Computed values

We ran HSE06+D3(BJ) on C5FeO5 (C2/c) (at 4.5 GPa) and found that its computed Eg is 4.67 eV.
We ran QSGW on ScSH (P-6m2) and found that its computed Eg is 2.19 eV.
We ran PBEsol+DMFT on Nb2MnIn (P4/mmm) (-0.5% equibiaxial strain in (001)) and found that its computed Eg is 0.00 eV.
We ran r2SCAN+rVV10 on V2Au (C2/m) and found that its computed Eg is 0.00 eV.
We ran DFT-HSE06 on Be2Pb2SSe3 (P3m1) and found that its computed Eg is 0.65 eV.
When UFe4Si4 (I4/m) is calculated with HISS (remark: not the ground state), the computed Eg is 0.00 eV.
We ran PBE0-1/3 on Cu4MnSi2S7 (C2) and found that its computed Eg is 4.01 eV.
We ran PBEsol+SOC on Al3Mo2Cu (P4/mmm) (keeping the Ti3Mo2Cu lattice) and found that its computed Eg is 0.00 eV.
When chalcopyrite ZnSiP2 (I-42d) (-0.8% biaxial strain in the (110) plane) is calculated with DFT-HSE06, the computed Eg is 1.92 eV. Experimentally, ZnSiP2 (chalcopyrite, I-42d) has a band gap of 2.1 eV (earlier experiments on single crystals).
When LuOI (P4/nmm) (on the lattice of NpOI) is calculated with mBEEF, the computed Eg is 3.91 eV.
When CaTiSiGeO7 (P1) (keeping the CaZrSiGeO7 lattice) is calculated with vdW-DF2, the computed Eg is 2.70 eV.
When Pr2O2Se (P-3m1) is calculated with DFT-r2SCAN (remark: doubtful: so small a gap may close between the k-points), the computed Eg is 0.09 eV.